DFT results

| crystal | symmetry | system | measured | functional | remark | result |
|---|---|---|---|---|---|---|
| ε-NTa | P-62m | - | - | LAK | - | density of states within about 0.4 eV of the Fermi energy 0.088 states/eV per atom |
| VPO3 | - | sheet | - | hybrid DFT (HSE06) | doubtful: a missing or small moment may come from starting with too little spin, or none | calculated band-gap energy 0.73 eV |
| ordered ReMoSSe2.5Te0.5 | P3m1 | periodic 2/2 multilayer | - | DFT (PBEsol) | - | calculated band-gap energy 0.00 eV |
| SeTeW | - | freestanding sheet | - | PBE+D3(BJ) | - | unit-cell parameter a 3.396 Å; ⟨dNN⟩ 2.608 Å; height difference Δz between the highest and lowest atoms 3.516 Å |
| ordered Ga0.5Al0.25In0.25Sb | Pmm2 | periodic 1/1 multilayer | - | DFT (PBE) | - | E_form -0.14 eV atom⁻¹ |
| tetragonal WSi2 | I4/mmm | - | C33 = 552.3 GPa, C44 = 211.6 GPa, Poisson's ratio = 0.15 (single crystal, ultrasonic pulse echo at room temperature), Debye temperature = 625 K (single crystal, from elastic constants, from pulse-echo elastic constants at room temperature) | DFT (PBE) | - | C33 530.3 GPa; C44 199.6 GPa; Poisson's ratio (Voigt–Reuss–Hill average) 0.163; longitudinal sound velocity vl (polycrystalline) 6.969 km/s; transverse acoustic velocity vT in polycrystalline form 4.424 km/s; Debye temperature (elastic) 605.8 K |
| ordered Si0.5Ge0.5 | I-4m2 | periodic 3/3 multilayer | - | DFT (PBEsol) | - | mean atomic volume 21.3 Å3/atom |
| Ge2S5Sb2 | - | freestanding sheet, 2L, θ = 180°, S aligned over a deeper S atom | - | r²SCAN+rVV10 | - | conduction band minimum below the vacuum level 4.78 eV |
| wurtzite AlN | P63mc | - | density = 3.25 g/cm³ (wurtzite, 300 K), a = 3.11, c = 4.97 Å (wurtzite) | DFT (PBEsol) | - | mass density 3.253 g/cm^3; ⟨dNN⟩ 1.891 Å; unit-cell parameter a 3.114 Å; length of lattice vector c 4.984 Å; mean separation ⟨d⟩ between aluminum and its 4 closest neighbors 1.894 Å |
| InS | - | freestanding sheet, 2L, parallel orientation, S eclipsing S | - | HSE06@PBE | - | calculated band-gap energy 2.31 eV |
| Ag2BiLi4Sb | P4/nmm | periodic 2/2 multilayer | - | PET-MAD-S 1.6 (machine-learned potential) | doubtful: the cells may differ in a second way, such as a distortion that only some of them made, so their differences needn't come from the stated change | E_form -0.41 eV atom⁻¹ |
| S2V | - | freestanding sheet, bilayer, 0° twist, S at the hollow site | - | DFT (LDA) | - | magnetization M 0.05 Bohr magnetons per atom |
| Al2In2N6ScY | P3m1 | periodic 1/1 multilayer | - | SevenNet-0 (machine-learned potential) | - | Hill shear modulus 68.01 GPa; Hill-averaged Young's modulus 181.4 GPa; C11 276.0 GPa; C12 148.5 GPa; C13 111.1 GPa; C33 347.6 GPa |
| PSTh | P4/nmm | - | - | revTPSS | doubtful: the cells may differ in a second way, such as a distortion that only some of them made, so their differences needn't come from the stated change | density of states within about 0.4 eV of the Fermi energy 0.318 states/eV per atom |
| MgSeO | R3m | - | - | DFT (PBEsol) | - | E_form -1.18 eV atom⁻¹ |
| AgLaO2 | R-3m | - | - | DFT (r2SCAN) | - | unit-cell parameter a 3.814 Å; length of lattice vector c 18.45 Å; mass density 5.973 g/cm^3; ⟨dNN⟩ 2.137 Å; mean separation ⟨d⟩ between lanthanum and its 6 closest neighbors 2.434 Å |
| ordered Ge0.5Sn0.25Si0.25O2 | P1 | periodic 1/1 multilayer | - | DFT (PBEsol) | - | mean separation ⟨d⟩ between tin and its 4 closest neighbors 1.950 Å |
| Si2Sn | I41/amd | - | - | DFT (PBEsol) | doubtful | Hill shear modulus 41.00 GPa; Hill-averaged Young's modulus 103.0 GPa; C11 124.1 GPa; C12 37.62 GPa; C13 48.53 GPa; C33 115.4 GPa |
| MoSSe | - | freestanding sheet, bilayer, 180° twist, Se on top of S | - | DFT (PBE) | - | calculated band-gap energy 0.98 eV |
| ordered YTa0.5Nb0.5O4 | P1 | periodic 2/2 multilayer | - | DFT (PBE) | - | calculated band-gap energy 2.87 eV |
| BiGaInSb | R3m | periodic 1/1 multilayer | - | DFT (PBEsol) | - | E_form 0.01 eV atom⁻¹ |
| ordered Hf0.5Zr0.5Se0.5Te1.5 | P3m1 | periodic 2/2 multilayer | - | PBE+D3(BJ) | - | mean atomic volume 27.4 Å3/atom |
| MoSeTe | - | freestanding sheet, two monolayers in the same orientation, tellurium above selenium | - | DFT (r2SCAN) | - | calculated Eg (direct) 0.816 eV |
| MoTaW6 | R-3m | periodic 1/1 multilayer | - | DFT (PBE) | - | mean atomic volume 16.3 Å3/atom |
| As2Pt | C2/c | - | As2Pt (Pa-3): Debye temperature = 325 K (approximate) | MACE-MPA-0 (machine-learned potential) | - | Debye temperature (elastic) 286.7 K |
| AgCo | P-6m2 | - | - | DFT (PBE) | - | mean atomic volume 14.6 Å3/atom |
| ZnCdHg2S4 | Pm | 1 + 1 superlattice | - | DFT (PBEsol) | doubtful: the gap is so narrow that the bands may be inverted | effective mass of electrons 0.05 mₑ |
| Li2O2Zn | P-3m1 | - | - | DFT (PBEsol) | - | calculated band-gap energy 3.04 eV |
| CuAu-ordered GaSb0.5As0.5 | - | periodic 1/1 multilayer | - | DFT (PBE) | doubtful: the k-mesh, or the interpolation on it, may be too coarse | Debye temperature (elastic) 268.5 K |
| InSScTe2 | - | freestanding sheet | - | PBE+D2 | doubtful | VBM depth below vacuum 4.90 eV |
| TaNb3BiAsP2 | Pmm2 | 1 + 1 superlattice | - | DFT (PBEsol) | - | mean atomic volume 17.6 Å3/atom |
| ordered K0.5Na0.5Au | P4/mmm | - | - | DFT (PBE) | - | E_form -0.26 eV atom⁻¹ |